First-principles data

Calculations on C4H12F4O2Se2Sn2 in P-1 (at 1 GPa) with r2SCAN+D3(BJ) yield a lattice parameter along the a axis of 5.531 angstrom, a cell parameter along the b axis of 7.460 angstrom, a c-axis length of 7.687 angstrom, a mass density of 3.254 g/cc, a mean nearest-neighbor separation of 1.408 angstrom and a minimum distance from O to its nearest neighbors of 1.715 angstrom. Calculations on Sc₂Ru₃Co in #166 with PBEsol yield a lattice parameter along the a axis of 5.066 angstrom, a c-axis length of 12.24 angstrom, a mass density of 8.274 g/cc, a mean nearest-neighbor separation of 2.655 angstrom, a minimum distance from Sc to its nearest neighbors of 2.942 angstrom and a maximum first-shell Sc–neighbour separation r_max of 3.099 angstrom. Calculations on Ir21B6Sn2 in Fm-3m (at 10 GPa) with r2SCAN yield a lattice parameter along the a axis of 11.39 angstrom, a mass density of 19.51 g/cc, a mean nearest-neighbor separation of 2.300 angstrom, a minimum distance from Ir to its nearest neighbors of 2.237 angstrom, a maximum first-shell Ir–neighbour separation r_max of 2.689 angstrom and a volume strain ε_V of -2.795 %. With r2SCAN+rVV10, we obtain for MnRe₂O₈ in #164 (+1% (0001) biaxial strain) (remark: not the ground state) a lattice parameter along the a axis of 5.882 angstrom, a c-axis length of 5.726 angstrom, a mass density of 5.375 g/cc, a mean nearest-neighbor separation of 1.760 angstrom, a minimum distance from Mn to its nearest neighbors of 2.105 angstrom and a maximum first-shell Mn–neighbour separation r_max of 2.105 angstrom. Experiment gives unstrained MnRe2O8 (P-3m1) a = 5.866 Å (single crystal, 295 K, single-crystal X-ray diffraction). Experiment gives unstrained MnRe2O8 (phase not stated) a density of 5.12 g/cm³. With HSE06, we obtain for PbV₂O₆ in #162 a lattice parameter along the a axis of 4.963 angstrom, a c-axis length of 5.355 angstrom, a mass density of 5.889 g/cc and a mean nearest-neighbor separation of 1.932 angstrom. When PbV2O6 (Pnma) is measured, the density is 5.88 g/cm³. With r2SCAN, we obtain for Pd2AuTe6 in P-31m (-2.4% biaxial strain in the (0001) plane) a lattice parameter along the a axis of 6.960 angstrom, a c-axis length of 5.335 angstrom, a mass density of 8.721 g/cc, a mean nearest-neighbor separation of 2.721 angstrom, a minimum distance from Au to its nearest neighbors of 2.803 angstrom and a maximum first-shell Au–neighbour separation r_max of 2.803 angstrom. With PBEsol, we obtain for Fe₃Sn₄ in #12 (under 1.5 GPa) a lattice parameter along the a axis of 12.15 angstrom, a cell parameter along the b axis of 4.101 angstrom, a c-axis length of 5.225 angstrom, a mass density of 8.634 g/cc, a mean nearest-neighbor separation of 2.560 angstrom and a minimum distance from Fe to its nearest neighbors of 2.545 angstrom. With r2SCAN, we obtain for Ca2Au2AsSb in P3m1 (+2% biaxial strain in the (0001) plane) a lattice parameter along the a axis of 4.626 angstrom, a c-axis length of 7.946 angstrom, a mass density of 7.562 g/cc, a mean nearest-neighbor separation of 2.863 angstrom, a minimum distance from Sb to its nearest neighbors of 2.690 angstrom and a maximum first-shell Sb–neighbour separation r_max of 2.690 angstrom.